{"formula": "tetragonal LaSc2S4I", "sg": "P4/mmm, no. 123", "xc": "PET-OMAD-S (machine-learned potential)", "cell volume per atom [Å³/atom]": 30}
{"formula": "trigonal Cd2AsCl", "sg": "P3m1, no. 156", "case": "-2.4% (0001) biaxial strain", "xc": "GGA-PBE", "elastic strain energy [meV atom⁻¹]": 9.816, "⟨σ_∥⟩ (tension positive) [GPa]": -2.038}
{"formula": "orthorhombic VTa3Si4", "sg": "Pmmm, no. 47", "xc": "PET-OMat-S (machine-learned potential)", "formation energy from the elements [eV/atom]": -0.2}
{"formula": "orthorhombic ordered W0.25Mo0.75", "sg": "Cmmm, no. 65", "case": "-3% axial strain in the [010] direction", "xc": "r2SCAN meta-GGA", "mean density of states in a window of roughly ±0.2 eV centred on E_F [states/eV per atom]": 0.555, "applied uniaxial stress (σ > 0 for tension) [GPa]": -9.192}
{"formula": "Sn2GeSe6", "case": "2D slab, both in-plane lattice constants changed by +1.5%", "xc": "GGA-PBEsol", "VBM depth below vacuum [eV]": 6.0}
{"formula": "A15 Nb3Al", "case": "(110) biaxial strain, ε_∥ = +1%, ε_⊥ = 0", "experimental value": "unstrained Nb3Al (Pm-3n): band gap 0 eV (a metal, no gap)", "xc": "r2SCAN meta-GGA", "calculated energy gap [eV]": 0.0}
{"formula": "tetragonal ordered Sc0.75Al0.25N", "sg": "P4/mmm, no. 123", "case": "under uniaxial strain of +2.4% in the [110] direction, other dimensions fixed", "xc": "GGA-PBEsol", "remark": "without LO-TO splitting", "top zone-centre optical mode [cm-1]": 739}
{"formula": "orthorhombic LiGaO2", "sg": "Pna21, no. 33", "case": "-1.5% axial strain in the [010] direction", "experimental value": "unstrained LiGaO2 (Pna21): volume 10.75 Å³/atom (diffraction)", "xc": "GGA-PBEsol", "cell volume per atom [Å³/atom]": 11}
{"formula": "CdSn3O4", "case": "2D slab, +1% in-plane uniaxial strain perpendicular to the shortest lattice vector", "xc": "HSE06@PBE", "calculated E_g^dir [eV]": 2.645}
{"formula": "ramsdellite MnO2", "sg": "Pnma, no. 62", "xc": "revTPSS", "total magnetic moment per atom [μB/atom]": 0.0}
{"formula": "Li2ClF", "sg": "P4/mmm", "case": "+3% uniaxial strain along [100], other dimensions held", "xc": "GW (G0W0 from PBE)", "calculated energy gap [eV]": 9.6}
{"formula": "rhombohedral CdSnS2", "sg": "R-3m, no. 166", "xc": "GGA-PBEsol", "remark": "without LO-TO splitting", "top zone-centre optical mode [cm-1]": 239}